DFT results

Ag₂Ta₄O₁₁ (R3̄c, no. 167) by HSE06 -> computed Eg 4.13 eV [measured: band gap 3.9 eV (powder)]
TiMoTc (Cmcm, no. 63), (001)-oriented surface by r2SCAN+rVV10 -> surface energy 3.24 J/m²
GdV₂O₄ (Pnma, no. 62) by r2SCAN -> largest atom-resolved magnetic moment 6.83 μB, μ0M 0.00 T, energy of the lowest non-ferromagnetic order relative to the ferromagnetic state -55 meV per magnetic atom
spinel CdAl₂O₄ (Fd3̄m, no. 227) by r2SCAN -> net magnetic moment μ 0.00 μ_B/atom
HfS₃ (P2₁/m, no. 11) by r2SCAN+rVV10 -> shear modulus 28 GPa, Young's modulus (Y) 70 GPa
SiSe₂ (P2₁/c, no. 14) by HSE06 -> computed Eg 3.25 eV [measured: SiSe2 (phase not stated): band gap 2.4 eV]
Pd₄GeAs₃ (Pm, no. 6), (011)-oriented surface by the study of adsorption in HSE06+D4 (starting from r2SCAN's structures) -> HSE06+D4 adsorption energy of hydrogen -0.14 eV
La₄Sn₂Br₃ (P3̄m1, no. 164) by optB86b-vdW -> average volume per atom 33.8 Å3/atom
Ba2CoO4 (Pnma) by r2SCAN -> computed Eg 1.42 eV
Cs16IF15 (Fm-3m), (110) surface by r2SCAN (remark: perhaps lowered by a distortion) -> surface energy 0.07 J/m²
Ni₈Si₂As (C2/m, no. 12) by r2SCAN+rVV10 -> shear modulus 57 GPa, Young's modulus (Y) 155 GPa
SrAg₂O₂ (I4₁/amd, no. 141), (100)-oriented surface by r2SCAN -> ionization energy 4.19 eV
cubic Mg₂Ge by r2SCAN -> Debye-averaged speed of sound 4.38 km/s, highest acoustic velocity v_max over all propagation directions 6.31 km/s, minimum acoustic velocity v_min over all propagation directions 3.94 km/s, Zac (polycrystalline) 19.5 MRayl, amorphous limit of the lattice thermal conductivity at room temperature from the Cahill model 0.90 W/mK
AgBi₃Ta₁₂O₃₆ (P1, no. 1) by r2SCAN -> largest atom-resolved magnetic moment 0.61 μB, μ0M 0.00 T
Y12Si5S28 (P3) by r2SCAN -> bulk elastic modulus 70 GPa
W₃MoSe₈ (P6̄m2, no. 187) by optB86b-vdW -> net magnetic moment μ 0.00 μ_B/atom
Ca₄Ru₆O₁₉ (I23, no. 197), point defect Vac_O⁰, at the O-rich extreme by r2SCAN -> E_f 1.50 eV
ScAlB₃ (R3̄m, no. 166) by r2SCAN -> average volume per atom 10.2 Å3/atom
CoNi₇Si₈ (P1̄, no. 2), point defect Cᵢ by r2SCAN -> binding energy for single-C insertion -3.08 eV, change in cell volume induced by one extra carbon atom 8.7 Å³, change in total magnetic moment of the cell on adding one C atom 0.00 μB
BaSrInSbO6 (F-43m) by r2SCAN+rVV10 -> bulk elastic modulus 158 GPa
TlTaS₃ (Pnma, no. 62) by HSE06 -> computed minimum direct band gap 1.12 eV, computed band gap with SOC 1.10 eV [measured: band gap 0.78 eV (chain structure of edge-sharing double octahedra, powder, optical measurement)]
InAl₂As₃ (Cc, no. 9), point defect Co_In by r2SCAN+rVV10, against HSE06's band edges -> acceptor transition level relative to the valence band maximum 0.19 eV, depth of the defect's deepest level from the nearer band edge 0.19 eV
Li₄Ni₂Si₃O₁₀ (C2/c, no. 15) by r2SCAN+U -> shear modulus 50 GPa, Young's modulus (Y) 127 GPa
ThCr2Si2-type SrCo₂Si₂, (105)-oriented surface, treated as non-magnetic by r2SCAN -> surface energy 1.40 J/m²
Ba₁₆Te₇SeO₄₀ (P1̄, no. 2) by r2SCANh -> formation energy from the elements -2.21 eV per atom
Y₄InN₃ (P6₃/mmc, no. 194), (101̄2)-oriented surface by r2SCAN -> surface energy 1.41 J/m²
ScRhAl₅ (P4/mmm, no. 123) by r2SCAN -> ρ 3.98 g/cm³, decomposition energy ΔEd (compound minus competing phases) 0 meV atom⁻¹, cohesive energy (E_coh) 4.59 eV per atom, DOS(EF) 0.30 per eV per atom
CuZn₂GaS₄ (I4̄, no. 82) by HSE06 -> net magnetic moment μ 0.00 μ_B/atom
NbCoB₂ (Pnma, no. 62), (210)-oriented surface by the study of adsorption in HSE06 (starting from r2SCAN's structures) -> hydrogen adsorption energy calculated with the HSE06 hybrid functional -1.00 eV
BaSrHfZrO₆ (F4̄3m, no. 216) by r2SCAN+U ΔSCF, scaled to measurement -> predicted lowest Ce³⁺ 4f → 5d excitation energy 4.07 eV
Pt2Sn3 (P63/mmc) by r2SCAN+rVV10 -> bulk elastic modulus 126 GPa
BaBiO₂(NO₃) (Cm, no. 8) by r2SCAN+rVV10 -> net magnetic moment μ 0.00 μ_B/atom